Computed values

[DFT-PBEsol] Al1 Co1 Cu1 (space group P3m1): density = 6.929 g/cm³, mean distance to the nearest neighbour = 2.455 Å, lattice constant a = 2.630 Å, lattice constant c = 5.978 Å, mean distance from the Co site to its 12 nearest neighbours = 2.550 Å
[PBE+D2] wurtzite gallium phosphide: theoretical smallest direct gap = 1.413 eV [experiment: GaP (P63mc): band gap = 2.19 eV (nanostructure, film, 10 K, photoluminescence excitation)]
[PET-MAD-S 1.6 (machine-learned potential)] Rb2Zn3GeAs4 (space group C222), -1% biaxial strain in the (001) plane: volume = 24.5 Å³/atom
[Stillinger-Weber (force field)] Cd3 Te4 Zn1 (space group P4̄3m): lowest optical phonon at the zone centre (negative if imaginary) = 75.93 cm⁻¹
[rigid-ion Morse (force field)] cubic strontium titanate, -0.8% isotropic strain within the (001) plane: energy relative to the unstrained cell = 1.270 meV/atom, mean in-plane stress, positive in tension = -2.134 GPa
[DFT-PBEsol] In3 N4 Y1 (space group Cmmm) (remark: doubtful: it includes the strain energy of another functional's geometry): formation energy = -0.36 eV/atom
[MACE-MPA-0 (machine-learned potential)] O2 Pt1 S2 Sr2 (space group Imm2): lowest optical phonon at the zone centre (negative if imaginary) = -88.00 cm⁻¹
[DFT-PBEsol] Al1 Ru2 Ti1 (space group P4/mmm) (remark: without LO-TO splitting): highest zone-center phonon = 367 cm-1
[DFT-PBEsol] MnP-type nickel monosilicide, +1.2% isotropic strain within the (001) plane: density of states within about 0.2 eV of the Fermi level = 0.245 states/eV per atom, energy relative to the unstrained cell = 3.004 meV/atom, mean in-plane stress, positive in tension = 3.523 GPa
[DFT-PBE] Bi1 S3 Sc1, nanosheet: mean distance to the nearest neighbour = 2.564 Å, height between the outermost atoms = 7.037 Å, lattice constant a = 3.686 Å, lattice constant b = 14.30 Å, mean distance from the Sc site to its 3 nearest neighbours = 2.505 Å
[HSE06@PBE] Cd5ZnSSe5 (space group Cm), -1.2% uniaxial strain along [010]: theoretical smallest direct gap = 1.420 eV
[DFT (LDA)] MoReS2Te2 (space group Pm), at 4 GPa (remark: doubtful: the average over energy may be far from the value at the Fermi level itself, and can even change the other way): density of states within about 0.4 eV of the Fermi level = 0.235 states/eV per atom